Computed values

DFT (PBE) predicts that Pt6SnGeSi in P-6 has a calculated bandgap of 0.00 eV.
MACE-MPA-0 (machine-learned potential) gives MgZn4CoO6 in P3m1 (remark: not the ground state) a K_0 of 129 GPa.
PET-OMat-S (machine-learned potential) predicts that Fe3CoPdNi7 in Pmm2 has a K_0 of 131 GPa.
DFT (PBEsol) gives TaWN2 in Pmm2 (Pmm2 order with 50% unlike pairs) a calculated bandgap of 0.00 eV.
DFT (PBEsol) gives a sheet of In2TeSe a calculated smallest valence-to-conduction band gap at the same k-point of 1.156 eV.
MACE-MPA-0+D3(BJ) (machine-learned potential) gives Ga2Al2GeO8 in C2/m a K_0 of 167 GPa.
DFT (r2SCAN) predicts that SrAl2TiO6 in R32 has a unit-cell edge length a of 5.193 Å, a c-axis lattice parameter of 12.94 Å, a ρ of 4.707 g/cc and an average nearest-neighbor distance of 1.909 Å.
hybrid DFT (HSE06) predicts that Sb2O5 (antimony pentoxide) in P21/c has a calculated smallest valence-to-conduction band gap at the same k-point of 1.903 eV.
SevenNet-l3i5 (machine-learned potential) gives Ru7Co in P4/mmm (+1.6% uniaxial strain along [001]) a volume of 13.7 Å^3/atom.
PBE+U predicts that Cs2BiVO4 in C2 has a max. atomic spin moment m_s of 1.708 μ_B.
In the lab, PtFe (P4/mmm) shows a formation enthalpy of -45.9 kJ/mol, or -0.238 eV per atom (give or take 0.02). DFT (PBEsol) gives PtFe in Pm-3m (remark: not the ground state) a formation energy from the elements of 0.00 eV atom⁻¹.
WC gives Y3ReB7 in Cmcm (remark: doubtful) a DOS within ~0.4 eV of E_F of 0.275 states/eV per atom.
When BaTiO3 (P4mm) at ambient pressure is measured, the highest zone-centre phonon is 519 cm⁻¹ (polycrystal, Raman). DFT (PBE) gives tetragonal barium titanate (at 5 GPa) (remark: without LO-TO splitting) a highest Γ-point phonon frequency of 524 1/cm.
SevenNet-l3i5 (machine-learned potential) predicts that La6ZnAlC2 in P4/mmm has an elastic constant C11 of 101.3 GPa, an elastic constant C12 of 41.38 GPa, an elastic constant C13 of 42.19 GPa, an elastic constant C33 of 96.41 GPa and an elastic constant C44 of -0.99 GPa.
GLLB-SC gives Si2GeO6 in C2 (+0.8% biaxial strain in the (001) plane) an electron effective mass of 0.58 m0.
WC predicts that CsCu2Br3 in Cmcm (remark: doubtful: it relaxed to a cell whose proportions differ from the given one's by over 8%) has a formation energy from the elements of -0.94 eV atom⁻¹.